Ni9ZnBi2 (P4/mmm) was studied in WC, where its magnetic moment per atom equals 0.0 μ_B/atom.

VRe8 (I4/mmm) was studied in DFT (PBEsol), where its heat of formation equals 0.2 eV/atom.

Within r2SCAN meta-GGA, Ni5AgCu4Al2 (Cm) is found to have a heat of formation of -0.2 eV/atom.

Within HSE06 hybrid DFT, Li2ZnSiTe4 (I-4, #82) is found to have a calculated band gap of 2.5 eV.

Pb3CdSe4 (I4/mmm, #139) (pressure: 2 GPa) was studied in M06-SX, where its calculated Eg^dir equals 0.636 eV.

Within DD-r2SCANH, C10H4N2S2 (P21/c, #14) is found to have a calculated band gap of 3.7 eV.

Within DFT-LDA, La3LuTe2SeS (Pm, #6) is found to have a calculated band gap of 0.0 eV.

Within r2SCAN meta-GGA, K2PbCd2Te4 (C2/m, #12) (under uniaxial strain of -1% in the [100] direction) is found to have an energy difference ΔE with respect to the unstrained lattice of 0.514 meV/atom and a uniaxial tensile stress (negative in compression) of -0.393 GPa.

Be2Zn5S7 (R3m, #160) was studied in PBEsol+D4, where its average volume per atom equals 17 Å^3/atom.

Within r2SCAN+D3(BJ), C4H6I2N2Zn (Cmcm, #63) (pressure: 2 GPa) is found to have a calculated Eg^dir of 3.998 eV.

Co3Ni2AgIn2 (R3m, #160) was studied in BEEF-vdW, where its DOS near EF (about ±0.2 eV) equals 1.357 states/eV per atom, its spin polarization near EF equals -69.37 % and its maximum spin magnetic moment on a single atom equals 1.479 μB.

Within mTASK, Bi2CN2O2 (P-3m1) is found to have an absorption edge at α = 10 μm⁻¹ of 3.651 eV, an optical reflectance for 589 nm light of 16.38 %, a refractive index at 589 nm of 2.359, an Im(ñ) at 589 nm of 0.000, a refractive index at 193 nm of 2.459 and an Im(ñ) at 193 nm of 1.498.

Within HSE06 hybrid DFT, orthorhombic YbFeO3 is found to have a magnetic moment per atom of 1.2 μ_B/atom. Experimentally, it has a saturation moment per atom of 0.009 μB (orthoferrite, in a saturating field, weak ferromagnetic moment of canted antiferromagnet).

LiAg2TaSe4 (I-4, #82) (under uniaxial strain of -4.5% in the [100] direction) was studied in SCAN0, where its calculated band gap equals 2.9 eV.

Ti2ZrMoTe8 (P2/m, #10) was studied in HSE06 hybrid DFT, where its DOS near EF (about ±0.4 eV) equals 0.254 states/eV per atom, its spin polarization near EF equals 28.10 % and its maximum spin magnetic moment on a single atom equals 2.236 μB.

IrSn4 (Ccce) (-3.6% biaxial strain in the (010) plane, other dimensions held) was studied in TM (remark: doubtful), where its DOS near EF (about ±0.2 eV) equals 0.297 states/eV per atom.

HfFeRhIn (F-43m) was studied in DFT-LDA, where its average volume per atom equals 15 Å^3/atom.

Within HSE06+D3, C6H10F6N2Si (P2/c, #13) (pressure: 2 GPa) is found to have an average volume per atom of 9 Å^3/atom. Experimentally, C6H10F6N2Si (P2/c) at ambient pressure has a volume of 9.40 Å³/atom (100 K, diffraction).

Within EAM (force field), Co4Cu5 (I4/mmm, #139) is found to have a bulk elastic modulus of 134 GPa.

Cu6Si (R-3m, #166) was studied in r2SCAN meta-GGA, where its average volume per atom equals 12 Å^3/atom.

Within PBEsol+SOC, U3Si (I4/mcm, #140) is found to have a DOS near EF (about ±0.2 eV) of 2.148 states/eV per atom.

Rb4Mg2SnSi (Amm2) (on the lattice of Cs4Mg2SnSi) was studied in evGW@r2SCAN, where its calculated band gap equals 0.4 eV.

BaNi4O8 (R-3m, #166) was studied in AM05, where its DOS near EF (about ±0.4 eV) equals 0.638 states/eV per atom, its spin polarization near EF equals 38.36 % and its maximum spin magnetic moment on a single atom equals 1.030 μB.

Within HSE06+D3(BJ), TaWV2S8 (Pmm2) (spins alternating (010) planes) is found to have a magnetic moment per atom of 0.1 μ_B/atom.

Within TM, Pt5Cd (Cmmm, #65) is found to have an average volume per atom of 16 Å^3/atom.

SrHfSe3 (Cmcm, #63) was studied in HSE06 hybrid DFT, where its calculated Eg^dir equals 1.145 eV.

AgAu3O4 (P-1, #2) (P-1 ordered phase, 57% dissimilar pairs) was studied in DFT (PBEsol), where its average volume per atom equals 15 Å^3/atom.

Within SevenNet-l3i5 (machine-learned potential), Re3P (I-4) is found to have an average volume per atom of 14 Å^3/atom.

Within r2SCAN meta-GGA, Sc2CuAgO4 (P-6m2, #187) (remark: doubtful) is found to have a directionally averaged hole effective mass (harmonic mean) of 5.330 m₀.

SrPbZn2Cl8 (I-4) was studied in TASK, where its absorption edge at α = 10 μm⁻¹ equals 6.067 eV, its optical reflectance for 589 nm light equals 7.803 %, its refractive index at 589 nm equals 1.775, its Im(ñ) at 589 nm equals 0.000, its refractive index at 193 nm equals 2.474 and its Im(ñ) at 193 nm equals 0.679.

Ba2CoOsO6 (Fm-3m, #225) was studied in DFT (PBEsol) (remark: not the ground state; without LO-TO splitting), where its highest-frequency Γ mode without LO–TO splitting equals 663 cm^-1.

Al4PAsBiSb (Pm) was studied in HSE06 hybrid DFT, where its calculated band gap equals 0.7 eV.